Calculated properties

When Cd3HgBe2Te6 in P3m1 is calculated with r2SCAN+rVV10, the volume is 30.5 Å³/atom.
We ran DFT-r2SCAN on Cu2Sn2AsBiSb2 in C2 and found that its lowest optical phonon at the zone centre (negative if imaginary) is 43.88 cm⁻¹.
We ran MACE-MPA-0 (machine-learned potential) on ScPd2Zn3 in P4mm and found that its formation energy is -0.52 eV/atom.
We ran DFT-r2SCAN on Ba2Au in P-3m1 and found that its lowest optical phonon at the zone centre (negative if imaginary) is 57.84 cm⁻¹.
We ran DFT-r2SCAN on AlSnO3 in P-31m and found that its hole mass (harmonic mean over directions) is 0.537 m_e.
When Cu2CdGeSSe3 in Cm is calculated with PBEsol+U, the electron effective mass is 0.06 m_e.
We ran DFT-r2SCAN on YPb in Cmcm (remark: without LO-TO splitting) and found that its highest zone-center phonon is 153 cm-1.
We ran HISS on ordered Rb2Sn1.5Ge0.5SbBi in Cm and found that its electron effective mass is 0.09 m_e.
When Cu3Ag in I4/mmm is calculated with HSE12, the density of states within about 0.2 eV of the Fermi level is 0.218 states/eV per atom and the mean Fermi velocity is 14.66 10⁵ m/s.
We ran DFT (LDA) on Fe3MoAl2 in P3m1 and found that its magnetic moment is 0.83 μB/atom.
We ran DFT-PBEsol on KSrMgIn in F-43m and found that its formation energy is 0.00 eV/atom.
We ran HISS on CrB-type yttrium monosilicide (remark: without LO-TO splitting) and found that its highest zone-center phonon is 357 cm-1.
We ran GW (G₀W₀@r2SCAN) on RbIrS2 in R-3m and found that its calculated band gap is 2.06 eV.
We ran HSE12s on HgInPTe in R3m (+3% equibiaxial strain in (10-10), other strain components zero) (remark: doubtful: the gap is so narrow that the bands may be crossed or inverted) and found that its calculated smallest direct gap is 0.137 eV.
We ran PET-OMAD-S (machine-learned potential) on ordered In0.75Al0.25P0.5Sb0.5 in Cmm2 and found that its formation energy is -0.14 eV/atom.
We ran DFT-HSE06 on CdSiN2 in I-42d and found that its calculated band gap is 3.01 eV.
We ran DFT-HSE06 on RbLaHgBr6 in P312 (pressurized to 1 GPa) and found that its calculated band gap is 3.30 eV.
When hexagonal Ga2S3 in P61 (+2% biaxial strain in the (0001) plane, other dimensions held) is calculated with DFT-r2SCAN, the static dielectric constant is 9.3. When unstrained Ga2S3 (γ, F-43m) is measured, the static permittivity is 7.5 (298 K, infrared reflectivity).
When lithium hydrosulfide (LiSH) in Ama2 is calculated with DFT-PBEsol, the volume is 15.2 Å³/atom. Experiment gives it a volume of 15.90 Å³/atom (diffraction).
When InCuSb2 in Cmmm is calculated with optB88-vdW, the calculated band gap is 0.00 eV.
When ordered Mg0.25Zn0.75S0.5Se0.5 in Pm is calculated with DFT-r2SCAN, the volume is 21.9 Å³/atom.
When indium (In) in P63/mmc (initial structure: P63/mmc) is calculated with DFT-PBEsol (remark: doubtful), the mean Fermi velocity is 10.37 10⁵ m/s.
When Cu2SnTe3 in Imm2 (pressurized to 6 GPa) is calculated with DFT-PBEsol, the calculated band gap is 0.00 eV.
We ran PET-OMat-S (machine-learned potential) on Mg2ScZrAu2Cu2 in P-4m2 (remark: without LO-TO splitting) and found that its highest zone-center phonon is 257 cm-1.
When BaPdCuGa in R3m is calculated with DFT-PBEsol, the formation energy is -0.45 eV/atom.
We ran DFT-PBEsol on ScWN3 in Pm and found that its formation energy is -1.05 eV/atom.
When CsRbTe in P42/mmc is calculated with DFT (LDA) (remark: doubtful: it includes the strain energy of another functional's geometry), the formation energy is -1.01 eV/atom.
When ordered In0.25Ga0.5Al0.25Sb in R3m is calculated with DFT-r2SCAN (remark: without LO-TO splitting), the highest zone-center phonon is 319 cm-1.
When HfInS in P4/nmm is calculated with rev-vdW-DF2, the volume is 20.0 Å³/atom.
We ran DFT-r2SCAN on VZn3Ga3 in R-3m and found that its lattice constant a is 5.284 Å, its lattice constant c is 13.50 Å, its density is 6.963 g/cm³ and its mean distance to the nearest neighbour is 2.642 Å.
When TiTa2W3 in P2/m is calculated with DFT-HSE06, the calculated band gap is 0.00 eV.
We ran DFT-HSE06 on La2YInN in P4/mmm and found that its density of states within about 0.4 eV of the Fermi level is 0.343 states/eV per atom.